Task: estimate the PBEsol result for neutral v<sub>Al</sub> in orthorhombic Ti<sub>2</sub>AlN in Cmcm, No. 63 (-0.5% biaxial strain in the (10-10) plane of the ordered structure, 32-atom supercell).
Answer: mean outward shift of the defect site's first shell of neighbours -0.011 Å and largest shift of a host atom 0.050 Å

Q: What does MACE-MPA-0+D3(BJ) (machine-learned potential) give for rhombohedral YInO<sub>3</sub> in R32, No. 155?
A: The bulk modulus is 150 GPa.

Q: What does r2SCAN give for tetragonal Co<sub>2</sub>NiSi<sub>6</sub>(1 0 0) surface in I4/mmm, No. 139 (film 3.8 angstroms in thickness)?
A: The work function is 4.8 eV.

In experiments on Al2O3 (phase not stated), the electron affinity is 1.92 eV.
Q: What does SCAN give for the (100) surface of theta-Al2O3 in C2/m (17.4 Å film)?
A: The electron affinity is 2.3 eV.

Task: estimate the LDA result for a (0001) thin film of Cu (roughly 13 Å in thickness, outermost Cu sites occupied by Ir).
Answer: density of states within about 0.2 eV of the Fermi level 0.777 states/eV per atom

Task: estimate the PBE result for hexagonal Mn<sub>3</sub>Sn(0001) surface in P6<sub>3</sub>/mmc, No. 194 (film 8.5 angstroms in thickness) (remark: doubtful: it includes the strain energy of another functional's geometry).
Answer: surface energy 1.6 J/m²

Task: estimate the LAK result for neutral v<sub>Pb</sub> in cubic AgPb in Pm-3m, No. 221 (32-atom supercell, Ag-rich conditions) (remark: doubtful: it includes the strain energy of another functional's geometry).
Answer: defect formation energy 0.1 eV

Task: estimate the PBEsol result for Mn<sub>Cd</sub> in orthorhombic CdS in Imm2, No. 44 (-1% (110) epitaxial strain, dopant fraction 1/16) (remark: doubtful).
Answer: substitution energy 0.4 eV

Q: What does r2SCAN+rVV10 give for rhombohedral GeSb<sub>2</sub>SeTe<sub>3</sub> in R3m, No. 160 (remark: doubtful: it includes the strain energy of another functional's geometry)?
A: The energy of formation is -0.1 eV per atom.

Task: estimate the PBEsol result for monoclinic Cr<sub>2</sub>TiS<sub>4</sub> in C2/m, No. 12.
Answer: density of states within about 0.2 eV of the Fermi level 0.517 states/eV per atom, spin polarisation near the Fermi level 27.23 % and largest spin moment on one atom 2.410 μB

Q: What does PBE give for neutral Li<sub>i</sub> in chalcopyrite CuGaTe<sub>2</sub> (32-atom cell, chemical potentials of the pure elements)?
A: The defect formation energy is -0.2 eV.

Task: estimate the PBE0@PBE result for tetragonal SrCaF<sub>4</sub>(1 0 1) surface in P4/mmm, No. 123 (film 12.9 angstroms in thickness).
Answer: calculated smallest direct gap 9.245 eV

Task: estimate the r2SCAN+D3(BJ) result for a 2D form of rhombohedral HfZr<sub>2</sub>Se<sub>6</sub> in R-3, No. 148 (2-layer slab).
Answer: ionization potential 5.9 eV

Task: estimate the SevenNet-0 (machine-learned potential) result for monoclinic GaAl<sub>3</sub>As<sub>2</sub>Sb<sub>2</sub> in Pm, No. 6.
Answer: volume 27 Å³ per atom

Task: estimate the r2SCAN result for rhombohedral LaB<sub>3</sub>C<sub>3</sub> in R3m, No. 160.
Answer: density of states within about 0.4 eV of the Fermi level 0.174 states/eV per atom

Task: estimate the vdW-DF result for cubic Ag<sub>3</sub>Zn(1 1 1) surface in Pm-3m, No. 221 (film 9.2 angstroms in thickness).
Answer: density of states within about 0.2 eV of the Fermi level 0.422 states/eV per atom

Q: What does PBE+D3(BJ) give for a 2D form of trigonal TiS<sub>2</sub> in P-3m1, No. 164 (2-layer slab)?
A: The cleavage energy is 0.6 J/m².

In the lab, NiO (Fm-3m) shows a volume of 9.11 Å³/atom (diffraction).
Q: What does RPBE give for tetragonal NiO in P4<sub>2</sub>/mmc, No. 131?
A: The volume is 10 Å³ per atom.

Task: estimate the PBE result for zincblende MgTe(1 1 0) surface (film 4.6 angstroms in thickness).
Answer: surface energy 0.3 J/m²

Q: What does LDA give for orthorhombic Fe<sub>3</sub>Co in Cmmm, No. 65?
A: The density of states within about 0.2 eV of the Fermi level is 1.016 states/eV per atom, the mean Fermi velocity is 2.893 10⁵ m/s, the spin polarisation near the Fermi level is -13.37 % and the largest spin moment on one atom is 2.419 μB.

Task: estimate the PBE0@PBE result for tetragonal ZrO<sub>2</sub>(1 0 0) surface in P4<sub>2</sub>/nmc, No. 137 (film 3.6 angstroms in thickness).
Answer: ionization potential 7.7 eV

Q: What does PBE give for orthorhombic ScNbSi<sub>4</sub>(1 1 0) surface in F222, No. 22 (film 4.2 angstroms in thickness)?
A: The work function is 3.7 eV.

Task: estimate the PBEsol result for Y<sub>La</sub> in hexagonal LaMn<sub>2</sub>Li<sub>3</sub> in P6/mmm, No. 191 (1-in-6 replacement).
Answer: substitution energy 0.1 eV

Task: estimate the r2SCAN result for neutral v<sub>Ti</sub> in cubic Ba<sub>2</sub>ZrTiO<sub>6</sub> in Fm-3m, No. 225 (40-atom cell, chemical potentials of the pure elements).
Answer: defect formation energy 16.5 eV

Q: What does MACE-MPA-0 (machine-learned potential) give for HfTi2Si3O12 in P1?
A: The volume is 17 Å³ per atom.

Q: What does RPBE give for neutral v<sub>In</sub> (next to 3 As and 1 Sb) in trigonal In<sub>2</sub>GaAs<sub>2</sub>Sb in P3m1, No. 156 (24-atom supercell)?
A: The density of states within about 0.4 eV of the Fermi level is 0.390 states/eV per atom.

Task: estimate the rev-vdW-DF2 result for monoclinic ScAlN<sub>2</sub> in Cm, No. 8 (remark: doubtful: it includes the strain energy of another functional's geometry).
Answer: energy of formation -1.7 eV per atom

Task: estimate the r2SCAN+SOC result for a sheet of ZrTiTe3Se (remark: doubtful: it includes the strain energy of another functional's geometry).
Answer: energy of mixing from ZrTiSe4 and ZrTiTe4 as such sheets 2.689 meV/atom

Q: What does r2SCAN give for ZrMoIr2Si2 in Pmn21?
A: The calculated band gap is 0.0 eV.

Task: estimate the PET-OMAD-S (machine-learned potential) result for monoclinic TiNb<sub>2</sub>TaAl<sub>8</sub> in Cm, No. 8.
Answer: shear modulus (Hill average) 69.61 GPa, Young's modulus (Hill average) 176.0 GPa, highest zone-centre vibration of the computed cell 391.0 cm⁻¹ and energy of mixing from Ti3TaAl8 and Nb3TaAl8 in the Cm structure -3.851 meV/atom

Task: estimate the PBE+D3(BJ) result for InSbTe3 in C2/m.
Answer: volume 31 Å³ per atom

Task: estimate the r2SCAN+rVV10 result for rhombohedral MgZnO<sub>2</sub>(11-20) surface in R3m, No. 160 (film 6.5 angstroms in thickness).
Answer: electron affinity 3.3 eV